formula & space group & case & observed & theory & remark & result \\
\hline
hexagonal LiB & P6₃/mmc & - & - & r²SCAN+rVV10 & - & magnetization M 0.00 μB/atom \\
orthorhombic KCrVF₆ & Cmc2₁ & - & - & r²SCAN+U & - & computed lowest direct bandgap 2.42 eV \\
orthorhombic ScPtAs & Pnma & - & - & DFT-PBE & - & E_form -1.08 eV/atom \\
rhombohedral HfMnH₇ & R3m & - & - & DFT-PBE & - & E_form -0.15 eV/atom \\
rock-salt CdS & Fm-3m & - & CdS (P63mc): band gap = 2.4 eV (bulk) & DFT-HSE06 & - & computed lowest direct bandgap 2.88 eV \\
tetragonal Rh₂BeAl & P4/mmm & compare: mixture & - & BEEF-vdW & - & energy of formation ΔEf at the BEEF-vdW level -0.864 eV/atom; formation energy uncertainty from the BEEF-vdW ensemble 0.073 eV/atom; ensemble spread of the energy of decomposition into competing phases 5 meV atom⁻¹; fraction of the ensemble in which it is lower in energy than the mixture of competing phases 98 % \\
CsCrF3 & I4/mcm & - & - & DFT-PBE & - & maximum local moment m_max 2.97 Bohr magnetons; μ_0M_s 0.00 T; energy of the lowest non-ferromagnetic order relative to the ferromagnetic state -18 meV per magnetic atom \\
orthorhombic IrBi₂ & Pbcn & - & - & DFT-r2SCAN & - & E_form 0.01 eV/atom \\
monoclinic Be₂(BO₃)(HF₂) & C2 & - & - & an optimally tuned hybrid & - & computed band gap Eg 11.06 eV \\
monoclinic La₂BrCl₂ & C2/m & - & - & DD-r²SCANH with spin-orbit coupling & - & computed band gap Eg 0.96 eV \\
tetragonal CsKTe & P4/nmm & - & - & DFT-PBE & - & magnetization M 0.00 μB/atom \\
RbMn3CrO8 & R-3m & - & - & r²SCAN+rVV10 & - & maximum local moment m_max 2.56 Bohr magnetons; μ_0M_s 0.00 T; energy of the lowest non-ferromagnetic order relative to the ferromagnetic state -5 meV per magnetic atom \\
cubic ThTeSe & P2₁3 & - & - & DFT-r2SCAN & - & volume per atom 33.9 Å3/atom \\
triclinic Na₄Fe₅O₁₀ & P1̄ & - & - & r²SCAN+U & - & E_form -1.71 eV/atom \\
tetragonal TlBF₄ & I4₁/amd & - & - & r²SCAN with spin-orbit coupling & - & electronic band gap Eg at the r²SCAN+SOC level 6.08 eV \\
Rh2O3(II)-type Al₂O₃ & - & - & Al2O3 (α, R-3c): formation enthalpy = -3.4735 eV/atom & DFT-r2SCAN & - & E_form -3.21 eV/atom \\
K2TlInI4 & Fmmm & - & - & DFT-HSE06 & - & computed lowest direct bandgap 3.30 eV \\
Ti2CO & Fd-3m & - & - & DFT-r2SCAN & - & G-modulus 149 GPa; Young's modulus E 371 GPa \\
CeMgIrIn3 & Cmcm & - & - & DFT-r2SCAN & - & computed band gap Eg 0.00 eV \\
orthorhombic LiSc₂AlSn₂ & Immm & - & - & DFT-r2SCAN & - & ρ 4.74 g/cm3; cohesive energy per atom 3.83 eV/atom; DOS(EF) 0.36 per eV per atom \\
tetragonal Pb₂ZnF₆ & I4/mmm & - & - & DFT-HSE06 & - & computed band gap Eg 5.59 eV \\
orthorhombic ScTaIr₄Si₂ & Amm2 & - & - & DFT-r2SCAN & - & ρ 14.60 g/cm3; cohesive energy per atom 7.07 eV/atom; DOS(EF) 0.567 per eV per atom \\
hexagonal LuPdAl & P6̄2m & - & - & DFT-PBE & - & magnetization M 0.00 μB/atom \\
monoclinic V₃O₇ & Cm & - & - & DFT-r2SCAN & - & volume per atom 11.0 Å3/atom \\
orthorhombic La₂YWN₅ & Fmmm & - & - & DFT-HSE06 & - & computed band gap Eg 1.30 eV \\
orthorhombic LaAuIn & Pnma & - & - & DFT-r2SCAN & - & ρ 9.73 g/cm3; E_hull (compound itself excluded from the hull) 33 meV atom⁻¹; cohesive energy per atom 4.08 eV/atom; DOS(EF) 0.77 per eV per atom \\
ErBrF2 & P42/mnm & - & - & DFT-HSE06 & 4f levels left out & computed band gap Eg 5.90 eV \\
tetragonal Hf₂Ni₂Sn & P4₂/mnm & - & - & DFT-PBE & - & ρ 11.57 g/cm3; E_hull (compound itself excluded from the hull) 13 meV atom⁻¹; cohesive energy per atom 5.66 eV/atom; DOS(EF) 0.47 per eV per atom \\
hexagonal SmZnSi & P6₃/mmc & - & - & the Hubbard-I limit (on PBEsol, with multiplets scaled to measurement) & - & unoccupied 4f level position (EF = 0) 1.25 eV; rare-earth valence (Hubbard-I) 3 \\
rhombohedral Li₃SrMnN₃ & R3̄ & - & band gap = 1.11 eV (powder, diffuse reflectance) & DFT-HSE06 & - & computed lowest direct bandgap 2.67 eV \\
Cs2PbHgF6 & Fm-3m & - & - & DFT-HSE06 & - & computed band gap Eg 3.55 eV \\
rhombohedral Mn₂GeTe₃ & R3̄m & - & - & DFT-HSE06 & - & computed band gap Eg 0.73 eV \\